Simulation summary

Formula & Symmetry & System & Method & Result & experiment \\
\hline
LaBaN & P4/nmm & - & DFT-r2SCAN & lattice constant a 4.622 Å; lattice constant c 9.052 Å; density 4.985 g/cm³; mean distance to the nearest neighbour 2.903 Å & - \\
GaCuMg4 & I422 & biaxially strained by +2.4% in the (110) plane & DFT-r2SCAN & lattice constant a 6.619 Å; lattice constant c 5.333 Å; density 3.278 g/cm³; mean distance to the nearest neighbour 2.760 Å; shortest distance from Cu to its first shell of neighbours 2.667 Å; longest distance from Cu to its first shell of neighbours 2.832 Å & - \\
AlZnSr6 & Cmmm & - & DFT-r2SCAN & lattice constant a 8.056 Å; lattice constant b 20.84 Å; lattice constant c 4.058 Å; density 3.013 g/cm³; mean distance to the nearest neighbour 3.563 Å & - \\
C2N2S2Se & Pnma & - & r2SCAN+D3(BJ) & lattice constant a 9.665 Å; lattice constant b 12.91 Å; lattice constant c 4.308 Å; density 2.410 g/cm³; mean distance to the nearest neighbour 1.462 Å; shortest distance from C to its first shell of neighbours 1.163 Å & a = 9.89, b = 13.036, c = 4.423 Å (diffraction structure refinement, on the paper's own axes) \\
BiTlNaCs & R3m & - & DFT-r2SCAN & lattice constant a 5.308 Å; lattice constant c 20.71 Å; density 5.610 g/cm³; mean distance to the nearest neighbour 3.373 Å & - \\
Pb7S3Se3Te & R3m & - & DFT-r2SCAN & lattice constant a 4.343 Å; lattice constant c 74.41 Å; density 7.832 g/cm³; mean distance to the nearest neighbour 3.049 Å; shortest distance from Te to its first shell of neighbours 3.219 Å; longest distance from Te to its first shell of neighbours 3.219 Å & - \\
C14H14N4O6 & P-1 & at 1.5 GPa & r2SCAN+D3(BJ) & lattice constant a 3.486 Å; lattice constant b 7.312 Å; lattice constant c 12.25 Å; density 1.801 g/cm³; mean distance to the nearest neighbour 1.133 Å; shortest distance from H to its first shell of neighbours 1.017 Å & C14H14N4O6 (P-1): a = 3.671, b = 7.603, c = 12.478 Å (single crystal, 100 K, single-crystal X-ray diffraction, on the paper's own axes) \\
Cr3V3Ge2 & R32 & biaxially strained by -0.8% in the (0001) plane & DFT-r2SCAN & lattice constant a 6.493 Å; lattice constant c 8.082 Å; density 7.665 g/cm³; mean distance to the nearest neighbour 2.374 Å; shortest distance from Cr to its first shell of neighbours 2.308 Å; longest distance from Cr to its first shell of neighbours 2.855 Å & - \\
C5Cl3MnO5Sn & P2_1/c & - & r2SCAN+rVV10 & lattice constant a 13.80 Å; lattice constant b 12.91 Å; lattice constant c 12.77 Å; density 2.471 g/cm³; mean distance to the nearest neighbour 1.506 Å; β of the conventional cell 97.31 ° & a = 14.1, b = 13.38, c = 13.27 Å (crystal structure determination, on the paper's own axes) \\
AgPdHf & I4mm & -0.5% uniaxial strain parallel to [110] & DFT-r2SCAN & lattice constant a 3.458 Å; lattice constant c 8.758 Å; density 12.46 g/cm³; mean distance to the nearest neighbour 2.800 Å; shortest distance from Pd to its first shell of neighbours 2.779 Å; longest distance from Pd to its first shell of neighbours 3.047 Å & - \\
Mo5Ta3 & Imm2 & biaxially strained by +2% in the (100) plane & DFT-r2SCAN & lattice constant a 3.163 Å; lattice constant b 4.613 Å; lattice constant c 18.52 Å; density 12.57 g/cm³; mean distance to the nearest neighbour 2.761 Å; shortest distance from Ta to its first shell of neighbours 2.746 Å & - \\
SnS2 & R-3m & - & HSE06+D3 & lattice constant a 3.649 Å; lattice constant c 18.49 Å; density 4.273 g/cm³; mean distance to the nearest neighbour 2.557 Å; shortest distance from S to its first shell of neighbours 2.557 Å; longest distance from S to its first shell of neighbours 2.557 Å & SnS2 (hexagonal, P-3m1): density 4.5 g/cm³ \\